Simulation summary

1. Nb3MoO8 (space group Cm), (001) surface, ending in O over O and NbMoO and, on the other side, ending in O over O and O: r²SCAN mean surface energy 0.82 J/m², mean tensile surface stress averaged over directions 2.6 N/m
2. YVO4 (space group Cmcm), interstitial Y: HSE (remark: further charges may be stable) transition level above valence band (+3/+2) 2.86 eV, transition level below conduction band (+3/+2) 2.01 eV, transition level above valence band (+2/+1) 3.21 eV, transition level below conduction band (+2/+1) 1.67 eV
3. C40 niobium digermanide, neutral Ge vacancy, Ge-rich regime: r²SCAN formation energy 1.32 eV
4. CaPd3O4 (space group Pm-3n), (110) surface, ending in half a plane of CaO2 over Pd: r²SCAN work function 4.29 eV
5. ScCo2Si2 (space group I4/mmm), (001) surface, ending in half a plane of Sc over Si: r²SCAN tensile surface stress averaged over directions 0.4 N/m
6. Ca3La2Si4 (space group P21/c), (010) surface, ending in CaLa over Si, from the bulk band edges: HSE ionization energy 2.55 eV
7. Nd3S4 (space group No. 220): r²SCAN volume 22.6 Å³ per atom; vs experiment: volume = 22.13 Å³/atom (diffraction)
8. potassium manganate(VII) (KMnO4) (space group No. 62), (210)-oriented surface, O termination above O and KMnO2: r²SCAN surface energy 0.15 J/m²